Nb$_{3}$VC$_{2}$N$_{2}$ (#8), -1% [001] uniaxial strain / PBEsol / cell volume per atom 10.4 Å^3/atom
NaTlO$_{2}$ (#166) / PET-MAD-S 1.6 (machine-learned potential) / cell volume per atom 13.4 Å^3/atom
Li4BaMgSi2 (Pmm2) / r²SCAN / cell volume per atom 21.1 Å^3/atom
L10 AuAg (#123) / PBE / cell volume per atom 17.8 Å^3/atom
Hf$_{3}$TiC$_{4}$ (#65) / PBEsol / cell volume per atom 11.7 Å^3/atom
TlBiS$_{2}$ (thallium bismuth sulfide) (#166), under biaxial strain of +1.5% in the (0001) plane / WC / cell volume per atom 26.4 Å^3/atom [observed: unstrained TlBiS2 (R-3m): volume = 26.59 Å³/atom (295 K, diffraction)]
GeSi7C8 (P3m1), -1.5% uniaxial strain along [0001] / GFN1-xTB (tight binding) / cell volume per atom 11.3 Å^3/atom
beta-diniobium nitride / LDA / cell volume per atom 13.0 Å^3/atom
Ca2CrNiO5 (Ima2) / PBE+U / cell volume per atom 12.8 Å^3/atom
Li$_{4}$Ag$_{2}$ZnGe (#160), +1.5% [0001] uniaxial strain / SevenNet-0 (machine-learned potential) / cell volume per atom 16.0 Å^3/atom
IrCo$_{2}$ (#156), -0.5% [1$\bar{1}$00] uniaxial strain / PBE / cell volume per atom 12.4 Å^3/atom
LaLuO3 (Pnma), -0.8% biaxial strain in the (010) plane / PBEsol / cell volume per atom 14.3 Å^3/atom
ZrTi3O8 (P2/m) / rigid-ion Morse (force field) / cell volume per atom 11.0 Å^3/atom
B2 TiRu (#221), pressurized to 6 GPa / PBE / cell volume per atom 14.2 Å^3/atom [observed: TiRu (Pm-3m) at ambient pressure: volume = 14.42 Å³/atom (diffraction)]
SrCu$_{2}$As$_{2}$ (#139) / PBEsol / cell volume per atom 18.5 Å^3/atom
Ge$_{2}$InSbSe$_{5}$ (#160) / LDA / cell volume per atom 23.6 Å^3/atom
SrPbTi2O6 (Fm-3m) / MACE-MPA-0 (machine-learned potential) / cell volume per atom 12.4 Å^3/atom
Li2AsCl (P-6m2) / PBEsol / cell volume per atom 18.2 Å^3/atom
HfZrSe$_{4}$ (#119) / r²SCAN / cell volume per atom 26.8 Å^3/atom
WC-type NbN (P-6m2), +2.25% biaxial strain in the (0001) plane / LDA / cell volume per atom 10.9 Å^3/atom [observed: unstrained NbN (P-6m2): volume = 10.44 Å³/atom (diffraction)]
Sc$_{2}$In$_{3}$AlN$_{6}$ (#6), +1% [100] uniaxial strain / SevenNet-l3i5 (machine-learned potential) / cell volume per atom 11.9 Å^3/atom
β-Sn (I41/amd), +1% biaxial strain in the (001) plane / GFN1-xTB (tight binding) / cell volume per atom 22.6 Å^3/atom [observed: unstrained Sn (I41/amd): volume = 27.06 Å³/atom (298 K, diffraction)]
Al3PAs2 (P3m1) / GFN1-xTB (tight binding) / cell volume per atom 21.5 Å^3/atom
TaMo$_{2}$N$_{3}$ (#12), pressurized to 7.5 GPa / PBE / cell volume per atom 10.2 Å^3/atom
In2Al4N5Sb (P3m1) / LDA / cell volume per atom 14.0 Å^3/atom
Sn3C2Ge (I-4m2) / LDA / cell volume per atom 18.7 Å^3/atom
KNaGeF$_{6}$ (#216), under biaxial strain of -1.5% in the (001) plane / SCAN / cell volume per atom 14.2 Å^3/atom
BiSbSe$_{2}$Te (#160) / LDA / cell volume per atom 28.0 Å^3/atom
SnSSe (#8), under biaxial strain of -2% in the (001) plane / r²SCAN+D3(BJ) / cell volume per atom 24.1 Å^3/atom
HfNb$_{3}$N$_{4}$ (#166) / PET-MAD-S 1.6 (machine-learned potential) / cell volume per atom 11.0 Å^3/atom
SnSiTe (#129) / r²SCAN+rVV10 / cell volume per atom 25.0 Å^3/atom
CdSn$_{5}$S$_{6}$ (#6), under biaxial strain of -1.5% in the (010) plane / r²SCAN+rVV10 / cell volume per atom 23.2 Å^3/atom